Simulation summary

Compound; Symmetry; Case; Theory; Remark; Result; measured
MgHg3Zn4S8; Pm; +1.5% uniaxial strain along [100]; GGA-PBEsol; -; "hole mass (harmonic mean over directions) 0.320 m_e; energy relative to the unstrained cell 0.924 meV/atom; uniaxial stress, positive in tension 0.960 GPa"; -
orthorhombic V2TiHfSe8; Cmm2; -; GGA-PBE; -; net magnetic moment 0.18 μB/atom; -
wurtzite Si0.5Ge0.5; -; [11-20] axis strained uniaxially by -1.2%; GFN1-xTB (tight binding); -; volume 23.0 Å³/atom; -
trigonal Ga2InP3; P3m1; (11-20) in-plane biaxial strain of -3.6%; GW (G0W0@LDA); -; theoretical smallest direct gap 1.463 eV; -
hexagonal Fe5Si3; P6_3/mcm; (0001) in-plane biaxial strain of +2%; r2SCAN+rVV10; -; net magnetic moment 1.21 μB/atom; unstrained Fe5Si3 (D8_8 (Mn5Si3 type), P63/mcm): saturation moment per atom = 0.606 μB (0 K)
Y2Mn2O7; Fd-3m; no spin; GGA-PBEsol; -; energy relative to the ferromagnetic start 1216 meV per Mn atom; -
Ti4RuNi3Si4; Pm; -; r²SCAN; -; mean distance from the Ru site to its 12 nearest neighbours 2.665 Å; -
InAgI2; -; ultrathin sheet, uniaxial Δa/a0 = -0.8%, with a the shortest lattice vector; LAK; doubtful; hole mass (harmonic mean over directions) 0.862 m_e; -
trigonal Al3Sb2As; P3m1; -; GW (G0W0@PBE); -; theoretical smallest direct gap 1.127 eV; -
ZrTiO4; Cmmm; -0.5% biaxial strain in the (001) plane; rigid-ion Morse (force field); -; volume 11.5 Å³/atom; -
orthorhombic Cu3Zn2Ca; Cmmm; [100] axis strained uniaxially by -3%; GGA-PBEsol; -; "energy relative to the unstrained cell 4.757 meV/atom; uniaxial stress, positive in tension -3.128 GPa"; -
SnO; -; ultrathin sheet, +4.8% uniaxial strain along the shortest lattice vector, other dimensions fixed; PET-OMAD-S (machine-learned potential); -; lowest optical phonon at the zone centre (negative if imaginary) 102.3 cm⁻¹; -
trigonal ScLuO3; P3m1; -; WC; -; theoretical smallest direct gap 3.941 eV; -
rock-salt MgSe; -; [110] axis strained uniaxially by +0.75%; PET-OMat-S+D3(BJ) (machine-learned potential); -; volume 20.0 Å³/atom; -
CuAu-ordered Ga2PAs; P-4m2; -; GGA-PBEsol; -; volume 21.3 Å³/atom; -
trigonal ZnCdSSe; P3m1; +2.4% biaxial strain in (0001), no Poisson relaxation; GGA-PBE; -; lowest optical phonon at the zone centre (negative if imaginary) 50.30 cm⁻¹; -
hexagonal Nb2CGe; P6_3/mmc; using the Nb2CSn cell parameters; LDA (VWN); -; density of states within about 0.2 eV of the Fermi level 0.478 states/eV per atom; -
HfWSbP; Imm2; +1.2% biaxial strain in the (001) plane; GGA-PBE; -; volume 19.1 Å³/atom; -
trigonal Sn2AgAu; P3m1; -; LAK; -; volume 25.4 Å³/atom; -
rhombohedral Sb2Te3; R-3m; -; DFT-LDA; -; volume 31.0 Å³/atom; volume = 31.24 Å³/atom (diffraction)
orthorhombic Nb2S5; Pmmn; under an applied pressure of 4 GPa; SCAN; -; density of states within about 0.4 eV of the Fermi level 0.264 states/eV per atom; -
LuNbO4; P2/c; -; r²SCAN; doubtful: it includes the strain energy of another functional's geometry; formation energy -3.54 eV/atom; -
Y2GaAlN4; P3m1; -; GGA-PBE; doubtful: it includes the strain energy of another functional's geometry; formation energy -1.07 eV/atom; -
O3-CoLiO2; -; -; RPBE; -; theoretical band gap 0.89 eV; -
orthorhombic VZrSiGe; Pmm2; (001) in-plane biaxial strain of +2.4%; rSCAN; -; density of states within about 0.2 eV of the Fermi level 0.790 states/eV per atom; -
orthorhombic Ni5PtCoMn; Pmmm; (001) in-plane biaxial strain of -1.5%; GGA-PBE; -; "lattice constant a 3.596 Å; lattice constant b 5.011 Å; lattice constant c 5.166 Å; density 10.75 g/cm³; mean distance to the nearest neighbour 2.495 Å; shortest distance from Ni to its first shell of neighbours 2.485 Å"; -
orthorhombic CuInOTe; Pmm2; -; PBE+U; -; "density of states within about 0.2 eV of the Fermi level 0.278 states/eV per atom; mean Fermi velocity 4.616 10⁵ m/s"; -
cubic Ni; Fm-3m; -; RPBE; doubtful; net magnetic moment 0.64 μB/atom; saturation moment per atom = 0.606 μB (fcc, 0 K)
isoferroplatinum (FePt3); -; -; GGA-PBE; not the ground state; net magnetic moment 1.08 μB/atom; FePt3 (disordered, Fm-3m): saturation moment per atom = 1 μB (disordered by plastic deformation, 24.9 at.% Fe)
hexagonal PtNa2; P6_3/mmc; (10-10) in-plane biaxial strain of +1%; GGA-PBE; -; lowest optical phonon at the zone centre (negative if imaginary) -27.66 cm⁻¹; -
tetragonal LuCaBaAsO6; P4_2/mmc; +2% biaxial strain in (001), no Poisson relaxation; GGA-PBE; -; mean electron effective mass 0.36 m_e; -
cubic ordered Zn0.25Cd0.75Te; P-43m; -; PBEsol+D3(BJ); -; bulk modulus 49 GPa; -